Formula & Space group & System & Theory & Remark & Result & measured \\
\hline
PdSeICl & #2 & - & HSEsol & - & calculated direct gap E$_{g}$,dir 1.510 eV & - \\
La$_{3}$NPSb & #11 & (010) facet, thickness t = 12.9 Å & DFT (PBEsol) & - & calculated direct gap E$_{g}$,dir 0.429 eV & - \\
cesium nickel hydride (Cs$_{2}$NiH$_{4}$) & #139 & (100) facet, thickness t = 6.1 Å & MS0 & - & calculated direct gap E$_{g}$,dir 1.741 eV & - \\
ordered ZrS$_{0.5}$Se$_{1.5}$ & #31 & - & DFT-LDA & - & calculated direct gap E$_{g}$,dir 0.447 eV & - \\
Rb2Cd2SSe2 & C2/m & (110) surface, 8.1 Å film & r2SCAN meta-GGA & - & calculated direct gap E$_{g}$,dir 2.297 eV & - \\
ZrSn$_{3}$S$_{7}$Se & #6 & freestanding sheet, 2L & HISS & - & calculated direct gap E$_{g}$,dir 2.026 eV; reciprocal of the direction-averaged inverse hole effective mass 0.334 m_e & - \\
Rb2HOCl & P21/m & (010) surface, 6.6 Å film & HSE12s & - & calculated direct gap E$_{g}$,dir 4.416 eV & - \\
MgCd$_{3}$SeTe$_{3}$ & #156 & (11$\bar{2}$0) facet, thickness t = 11.3 Å & HISS & - & calculated direct gap E$_{g}$,dir 2.597 eV & - \\
indium aluminum antimonide (InAl$_{2}$Sb$_{3}$) & #9 & (010) facet, thickness t = 6.7 Å & WC & - & calculated direct gap E$_{g}$,dir 0.350 eV & - \\
LaHfSbO6 & P312 & - & HSE06 hybrid DFT & - & calculated direct gap E$_{g}$,dir 5.269 eV & - \\
scandium zirconium oxide (Sc$_{2}$Zr$_{2}$O$_{7}$) & #12 & (110) facet, thickness t = 15.8 Å & HSE06 hybrid DFT & doubtful: the cells may differ in a second way, such as a distortion that only some of them made, so their differences needn't come from the stated change & calculated direct gap E$_{g}$,dir 5.558 eV & - \\
cadmium oxide & #176 & (0001) facet, thickness t = 5.6 Å & vdW-DF2 & - & calculated direct gap E$_{g}$,dir 1.126 eV & bulk CdO (phase not stated): smallest direct gap = 2.28 eV (100 K, thermoreflectance) \\
ZnInNO & #26 & (010) facet, thickness t = 11.6 Å & HISS+SOC & - & calculated direct gap E$_{g}$,dir 1.905 eV & - \\
(11-20)-oriented Cs3RbK2Sb2 surface & P3m1, No. 156 & slab thickness = 15.4 Å & HSE06 hybrid DFT & - & calculated direct gap E$_{g}$,dir 0.559 eV & - \\
RbLiSe & P4/nmm & - & DFT (PBEsol) & - & calculated direct gap E$_{g}$,dir 2.443 eV & - \\
In$_{2}$AlAs$_{2}$Sb & #119 & (100) facet, thickness t = 8.6 Å & HISS+SOC & - & calculated direct gap E$_{g}$,dir 1.577 eV & - \\
Hf$_{3}$TiS$_{3}$Se$_{5}$ & #6 & - & r²SCAN+rVV10 & - & calculated direct gap E$_{g}$,dir 0.505 eV & - \\
potassium orthovanadate & #121 & - & HISS & - & calculated direct gap E$_{g}$,dir 5.995 eV & - \\
GaAl$_{4}$As$_{2}$Sb$_{3}$ & #8 & (010) facet, thickness t = 8.4 Å & DFT (PBEsol) & - & calculated direct gap E$_{g}$,dir 0.807 eV & - \\
PdTl$_{2}$Br$_{2}$Cl$_{4}$ & #139 & (100) facet, thickness t = 13.9 Å & r2SCAN meta-GGA & - & calculated direct gap E$_{g}$,dir 1.018 eV & - \\
BeCdSSe & #156 & - & HISS & - & calculated direct gap E$_{g}$,dir 2.459 eV; reciprocal of the direction-averaged inverse hole effective mass 0.460 m_e & - \\
Pb$_{4}$SnSe$_{2}$Te$_{3}$ & #12 & (010) facet, thickness t = 8.9 Å & HSE06 hybrid DFT & - & calculated direct gap E$_{g}$,dir 1.500 eV & - \\
BaZnTiSe4 & P4/nbm & (100) surface, 8.1 Å film & r²SCAN+D3(BJ) & - & calculated direct gap E$_{g}$,dir 2.289 eV & - \\
YBO2Se & Cmc21 & (100) surface, 11.2 Å film & HSE06 hybrid DFT & - & calculated direct gap E$_{g}$,dir 3.899 eV & - \\
Ruddlesden–Popper NaLaTiO$_{4}$ & - & (100) facet, thickness t = 3.7 Å & HSE06 hybrid DFT & - & calculated direct gap E$_{g}$,dir 5.244 eV & - \\
SrB$_{2}$C$_{2}$ & #127 & (100) facet, thickness t = 8.1 Å & HSE06 hybrid DFT & - & calculated direct gap E$_{g}$,dir 2.240 eV & - \\
rubidium triiodide & #62 & - & HISS & - & calculated direct gap E$_{g}$,dir 3.280 eV & - \\
BaSF & #12 & (100) facet, thickness t = 8.8 Å & HSE12s & - & calculated direct gap E$_{g}$,dir 2.819 eV & bulk BaSF (C2/m): band gap = 2.7 eV (optical reflectance) \\
beryllium zinc telluride (BeZnTe$_{2}$) & #33 & (010) facet, thickness t = 12.4 Å & PBEsol+U & - & calculated direct gap E$_{g}$,dir 2.401 eV & - \\
rubidium cadmium fluoride (Rb$_{2}$CdF$_{4}$) & #139 & (001) facet, thickness t = 13.8 Å & LDA (VWN) & - & calculated direct gap E$_{g}$,dir 4.434 eV & - \\
In$_{3}$As$_{2}$Sb & #36 & - & mTASK & - & calculated direct gap E$_{g}$,dir 0.236 eV & - \\
ordered ZnSe$_{0.5}$Te$_{0.5}$ & #8 & - & HSE06 hybrid DFT & - & calculated direct gap E$_{g}$,dir 1.969 eV & ZnSe0.5Te0.5 (alloy, F-43m): band gap = 2.12 eV \\